{"compound": "Al2W3O12", "space_group": "Pbcn", "method": "r2SCAN0", "cell volume per atom [Å3/atom]": 15}
{"compound": "geikielite (MgTiO3)", "method": "vdW-DF2", "E_f [eV/atom]": -3.3, "lab value": "formation enthalpy -1576.2 kJ/mol"}
{"compound": "W", "space_group": "Im-3m", "method": "vdW-DF3-opt2", "unit-cell edge length a [Å]": 3.166, "lab value": "a = 3.158 Å (bcc, 298 K)"}
{"compound": "cubic Cs2AgBiCl6", "method": "r²SCAN", "compression modulus [GPa]": 28}
{"compound": "ZnWO4", "space_group": "P2/c", "method": "PBE+D3", "remark": "of the electrons alone, at long wavelengths", "n": 2.30, "birefringence": 0.169, "lab value": "refractive index 2.19 (single crystal, at 633 nm)"}
{"compound": "Ag5SbS4", "space_group": "Cmc2_1", "method": "RPBE", "remark": "it relaxed far from the starting structure", "E_f [eV/atom]": -0.1}
{"compound": "spinel Sn3N4", "space_group": "Fd-3m", "method": "optB86b-vdW", "cell volume per atom [Å3/atom]": 13}
{"compound": "fluorite-type LaH2", "method": "r2SCAN0", "unit-cell edge length a [Å]": 5.666, "lab value": "a = 5.663 Å (fluorite)"}
{"compound": "CsCu2I3", "space_group": "Cmcm", "method": "r²SCAN", "unit-cell edge length a [Å]": 10.159, "b-axis length [Å]": 13.431, "lattice parameter c [Å]": 6.324, "lab value": "a = 10.505, b = 13.147, c = 6.072 Å (diffraction, on the paper's own axes)"}
{"compound": "AgInTe2", "space_group": "I-42d", "method": "GGA-PBE", "E_f [eV/atom]": -0.3, "lab value": "formation enthalpy -115.1 kJ/mol, or -0.2982 eV/atom (powder, 298 K, solid-state EMF at 420-489 K)"}
{"compound": "rocksalt PbTe", "space_group": "Fm-3m", "method": "r2SCAN+D4", "unit-cell edge length a [Å]": 6.509, "lab value": "a = 6.452 Å (300 K)"}
{"compound": "cubic Y2O3", "method": "HSE06", "unit-cell edge length a [Å]": 10.585, "lab value": "a = 10.62 Å (D5_3 (bixbyite type), diffraction)"}